GW (G₀W₀@PBEsol) predicts that alpha-Mg₃Sb₂ (-0.75% biaxial strain in the (0001) plane) has a calculated Eg^dir of 1.776 eV.
r²SCAN predicts that trigonal K2 P1 Sb1 Sn2 (P3m1) has a calculated Eg^dir of 0.366 eV.
HSE06 gives Al5B2P7 (R3m) a calculated Eg^dir of 2.051 eV.
HSE06@PBE predicts that rhombohedral Pt1 S7 Se1 Sn3 (R3m) has a calculated Eg^dir of 1.464 eV.
HSE06@PBE predicts that NaLiNb2O6 (R3) has a calculated Eg^dir of 5.095 eV.
r²SCAN predicts that tetragonal Au1 P1 S4 (I-4) (remark: doubtful: the gap is so narrow that the bands may be crossed or inverted) has a calculated Eg^dir of 0.912 eV.
HSE06@PBE predicts that InAl5As6 (P3m1) has a calculated Eg^dir of 1.841 eV.
revPBE predicts that trigonal Al3 In1 N4 (P3m1) (-2.4% uniaxial strain along [0001]) has a calculated Eg^dir of 1.802 eV.
HSE06@PBE gives elpasolite Cs₂AgInCl₆ a calculated Eg^dir of 2.257 eV.
mBJ gives alpha-Si₃N₄ (-3% biaxial strain in the (0001) plane) a calculated Eg^dir of 6.545 eV. Measurements on unstrained Si3N4 (P31c) find an optical gap of 5.6 eV (powder, diffuse reflectance edge).
r2SCANh gives In2GaAsSb2 (Pmn21) (+1.2% uniaxial strain along [100]) (remark: doubtful) a calculated Eg^dir of 0.494 eV.
GGA-PBE predicts that cubic GeTe has a calculated Eg^dir of 0.380 eV.